Simulation summary

Compound & Space group & Theory & Cell volume per atom [Å³/atom] & observed \\
\hline
rhombohedral Mn$_2$Ru$_4$GaGe & R-3m & r2SCAN & 13.3 & - \\
In3Se2 & R-3m & r²SCAN+rVV10 & 30.1 & - \\
perovskite MnVO3 & Pnma & r²SCAN+U & 10.0 & - \\
monoclinic Cu$_2$MgSiSe$_3$S & Cm & r2SCAN & 21.0 & - \\
hexagonal SmAuSn & P6$_3$mc & r2SCAN & 24.3 & - \\
CeHf7O16 & P-1 & r2SCAN & 11.9 & - \\
trigonal Ti$_6$ON$_2$ & P-31m & r2SCAN & 12.2 & - \\
CaCu3Ti4O12 & Im-3 & r²SCAN+U & 10.1 & volume 10.01 Å³/atom (diffraction) \\
MgCdZn2Te4 & I-42m & HSEsol & 30.6 & - \\
Mg2HgSe3 & Cmc21 & r2SCAN & 27.3 & - \\
trigonal Y$_2$AuGa$_3$ & P3m1 & PBEsol & 20.1 & - \\
cubic ZrTa$_2$O$_7$ & Pa-3 & HSE06 & 19.8 & - \\
In2AsTe & P4/mmm & r2SCAN & 26.4 & - \\
Ca4Mg3H14 & P-62m & r2SCAN & 10.9 & - \\
BN & Fmm2 & r²SCAN+rVV10 & 8.9 & BN (F-43m): volume 5.91 Å³/atom (diffraction) \\
orthorhombic ZnIn$_2$SnO$_6$ & Ibca & r2SCAN & 12.4 & - \\